* Cu1 Rh4 Zn3 (I4/mmm): r²SCAN resistivity times mean free path along worst axis 10.5 ×10⁻¹⁶ Ω m²
* Pt5Ge2 (P4/mmm): r²SCAN plasma frequency 2.42 eV, rms Fermi velocity 5.34 ×10⁵ m/s, resistivity times mean free path 45.9 ×10⁻¹⁶ Ω m², lowest plasma frequency 2.41 eV, highest plasma frequency 2.43 eV, resistivity times mean free path along best axis 43.0 ×10⁻¹⁶ Ω m²
* Ca1 Fe4 Sn6 (I-42m): r²SCAN plasma frequency 1.64 eV, rms Fermi velocity 2.04 ×10⁵ m/s, resistivity times mean free path 40.7 ×10⁻¹⁶ Ω m², lowest plasma frequency 1.09 eV, highest plasma frequency 1.85 eV, resistivity times mean free path along best axis 32.7 ×10⁻¹⁶ Ω m²
* Zn2NCl (Pna21): HSE06 computed least direct gap 3.61 eV, computed band gap with spin-orbit coupling 3.61 eV; vs observed: band gap 3.21 eV
* Cd1 I1 Ni1 O6 (P-31c): r²SCAN field gradient Vzz (Cd) -5.13 ×10²¹ V/m², field gradient's asymmetry (Cd) 0.45, field gradient Vzz (Ni) -9.35 ×10²¹ V/m², field gradient's asymmetry (Ni) 0.05, quadrupole coupling size (Ni) 36.6 MHz, highest NQR line (Ni) 18.3 MHz
* F1 Ga1 O2 Sn1 (P4mm): HSE06 computed band gap 3.28 eV
* Mg1 O1 Sc3 (Cm): r²SCAN elastic constant (C44) 40.7 GPa, elastic constant (C55) 40.4 GPa, elastic constant (C66) 37.9 GPa, elastic constant (C15) -4.5 GPa, elastic constant (C25) 0.6 GPa, elastic constant (C35) -2.5 GPa
* Rh2CrAl (P4/mmm): r²SCAN plasma frequency 3.19 eV, rms Fermi velocity 3.28 ×10⁵ m/s, resistivity times mean free path 16.4 ×10⁻¹⁶ Ω m², lowest plasma frequency 3.08 eV, highest plasma frequency 3.42 eV, resistivity times mean free path along best axis 14.9 ×10⁻¹⁶ Ω m²
* S2 Sb1 Y3 (P-3m1): r²SCAN interband ε2 (3 eV) 5.3, interband ε2 (5 eV) 6.2
* Au2 Cu1 In2 Mg1 Y3 (Amm2): r²SCAN volume 22.1 Å³/atom
* Ba2 Rh1 Zn3 (Fmmm): r²SCAN permittivity at 633 nm (ε1) -5.4, permittivity at 633 nm (ε2) 15
* YNi4Si (Cmmm): r²SCAN mean Bader charge (Y) 1.73 e, mean Bader charge (Ni) -0.45 e, mean Bader charge (Si) 0.06 e
* Gd1 Ni1 Sn1 (Pnma): r²SCAN (remark: metallic, and in good metals electrons carry most of the heat) bulk over shear modulus 2.13, longitudinal sound speed 4.09 km/s, transverse sound speed 2.20 km/s, mean sound speed 2.46 km/s, Debye temperature 267 K, minimum lattice thermal conductivity 0.63 W/(m K)
* Ba2 Bi1 P1 Sn1 (P2₁/m): HSE06 computed band gap with spin-orbit coupling 0.00 eV
* AlUTiO6 (P-31c): r2SCAN+U shifted to the HSE06 gap refractive index at long wavelengths 2.17, electronic permittivity 4.69, refractive index at 589 nm 2.23, birefringence at long wavelengths 0.003, birefringence at 589 nm 0.007, Abbe number 25
* C₁₆H₁₂N₆O₂ (P2₁/c): r2SCAN+rVV10 shifted to the HSE06 gap onset of direct absorption at 1 per μm 4.58 eV, computed onset above band gap 0.29 eV, onset of direct absorption at 10 per μm 4.65 eV, direct absorption at 589 nm 0.00 per μm, efficiency of an ideal solar cell 0.5 μm thick by direct absorption 0.0 %
* Ge4 Li15 (I-43d): r²SCAN (remark: metallic, and in good metals electrons carry most of the heat) electronic thermal conductivity by Wiedemann Franz at 300 K 4.9 W/(m K), bulk over shear modulus 1.44, longitudinal sound speed 5.12 km/s, transverse sound speed 3.08 km/s, mean sound speed 3.40 km/s, Debye temperature 402 K, minimum lattice thermal conductivity 0.99 W/(m K)
* Ag1 O6 W1 Zn2 (P2₁/c): r²SCAN electrons per atom (filled shells, Ag 4d) 9.4, band centre from the valence band top (filled shells, Ag 4d) -3.15 eV, electrons per atom (filled shells, Zn 3d) 9.9, band centre from the valence band top (filled shells, Zn 3d) -4.99 eV, electrons per atom (filled shells, W 5d) 3.0, band centre from the valence band top (filled shells, W 5d) -4.93 eV
* Li4 Se4 Ti1 (I-42m): r²SCAN mean electron mass 1.50 m_e
* La1 Nb1 O1 P1 (P4/nmm): r²SCAN mean Bader basin volume (La) 19.6 Å³, mean Bader basin volume (Nb) 16.8 Å³, mean Bader basin volume (P) 26.2 Å³, mean Bader basin volume (O) 13.2 Å³
* Au5 Sr1 (F-43m): r²SCAN colour CIELAB (L*) 79, colour CIELAB (a*) 5, colour CIELAB (b*) 0.00, colour CIELAB (C*) 5
* Al4 Ga3 Ti2 (C2/m): r²SCAN nearest neighbours (Al–Al) 2.67 Å, nearest neighbours (Ti–Ga) 2.67 Å, nearest neighbours (Ga–Ga) 2.69 Å
* Mo3 Nb1 V1 W1 (P2₁/m): r²SCAN reflectance (450 nm) 58 %, reflectance (550 nm) 59 %, reflectance (633 nm) 60 %, reflectance (650 nm) 61 %
* Mg1 O6 Se1 Zn2 (C2/c): r2SCAN shifted to the HSE06 gap refractive index at long wavelengths 1.91, electronic permittivity 3.64, refractive index at 589 nm 1.95, birefringence at long wavelengths 0.008, birefringence at 589 nm 0.007, Abbe number 27
* Pt1 Ti1 Zn2 (P2₁/m): r²SCAN absorption of a small sphere in water (400 to 700 nm) 16 μm²/μm³, absorption of a small sphere in water (700 to 1350 nm) 4.4 μm²/μm³
* Pt1 Si2 Y2 (C2/m): r²SCAN electrons per atom (filled shells, Y 4d) 2.1, band centre from the Fermi level (filled shells, Y 4d) -2.55 eV, electrons per atom (filled shells, Pt 5d) 8.9, band centre from the Fermi level (filled shells, Pt 5d) -4.07 eV, electrons per atom (filled shells, Si 3p) 3.0, band centre from the Fermi level (filled shells, Si 3p) -3.19 eV
* LuF₃ (lutetium fluoride) (Pm-3m): r2SCAN shifted to the HSE06 gap refractive index at long wavelengths 1.38, electronic permittivity 1.90, refractive index at 589 nm 1.38, Abbe number 110, onset of direct absorption at 1 per μm 9.09 eV, computed onset above band gap 0.12 eV; vs observed: LuF3 (Pnma): refractive index 1.525 (at 589 nm), electronic permittivity 2.367 (along b, 295 K, polarized infrared reflectance)
* Fe2NiIr6 (P42/mnm): HSE06 computed band gap 0.00 eV
* C₇H₆O₄S (P2₁/c): r2SCAN+rVV10 energy of formation -0.45 eV/atom
* Sn1 Zr3 (Pm-3m): r²SCAN colour CIELAB (L*) 75, colour CIELAB (a*) 2, colour CIELAB (b*) -6, colour CIELAB (C*) 7
* Co1 Ni2 V1 (Amm2): r²SCAN elastic constant (C11) 401 GPa, elastic constant (C12) 145 GPa, elastic constant (C13) 98.7 GPa, elastic constant (C22) 374 GPa, elastic constant (C23) 174 GPa, elastic constant (C33) 373 GPa
* B5 Cl1 Eu2 O9 (Pnn2): r²SCAN magnetisation 0.78 T